We ran SCAN+rVV10 on GaCo2Fe (space group Fm-3m, cubic) (+0.75% uniaxial strain along [111]) and found that its net magnetic moment is 1.27 μB/atom. In experiments on unstrained GaCo2Fe (Fm-3m), the saturation moment per atom is 1.29 μB.
We ran DFT (r2SCAN) on Er3InC (space group Pm-3m) (on the lattice of Er3InO) and found that its net magnetic moment is 1.81 μB/atom.
We ran DFT (PBEsol) on Ir7Fe (space group Fm-3m, cubic) (at 5 GPa) (remark: not the ground state) and found that its net magnetic moment is 0.39 μB/atom.
We ran AM05 on MnCN2 (space group P-6m2, hexagonal) and found that its net magnetic moment is 0.00 μB/atom.
We ran r²SCAN+SOC on NiPd2Co (space group P4/mmm, tetragonal) and found that its net magnetic moment is 0.91 μB/atom.
When Pd2Co3Fe (space group P2/m, monoclinic) is calculated with HISS (remark: doubtful: the cell isn't fully relaxed), the net magnetic moment is 1.79 μB/atom.
We ran MS1 on Zn2BeMnO4 (space group I-42m, tetragonal) (-2.4% uniaxial strain along [110], other dimensions held) and found that its net magnetic moment is 0.62 μB/atom.
When VSe2 (space group R3m, rhombohedral) (at 2 GPa) is calculated with HSE06+D3(BJ), the net magnetic moment is 0.33 μB/atom.
We ran PBEsol+U on Pt6Rh4NdLa (space group Immm, orthorhombic) and found that its net magnetic moment is 0.08 μB/atom.
We ran DFT (LDA) on FeGaO3 (space group P63/mmc) (remark: not the ground state) and found that its net magnetic moment is 0.92 μB/atom. In the lab, FeGaO3 (orthorhombic Pc2_1n, Pna21) shows a saturation moment per atom of 0.09 μB (ceramic, 5 K, vibrating sample magnetometry).
We ran optB88-vdW on GeMoTe3 (space group R-3, rhombohedral) and found that its net magnetic moment is 0.50 μB/atom.
When Al2Er (space group P6/mmm, hexagonal) is calculated with DFT (r2SCAN), the net magnetic moment is 0.94 μB/atom. In experiments on Al2Er (Fd-3m), the saturation moment per atom is 2.35 μB.
We ran optB88-vdW on Cr2Ge2STe3 (space group R3m, rhombohedral) and found that its net magnetic moment is 1.00 μB/atom.
When Co2RhTi3 (space group P4/mmm, tetragonal) is calculated with DFT (PBEsol) (remark: doubtful), the net magnetic moment is 0.16 μB/atom.
When PtMn3 (space group Pm-3m, cubic) (+1% biaxial strain in the (110) plane) is calculated with DFT (r2SCAN), the net magnetic moment is 2.83 μB/atom.
We ran OFR2 on MnSi2 (space group P4/mmm, tetragonal) and found that its net magnetic moment is 0.23 μB/atom.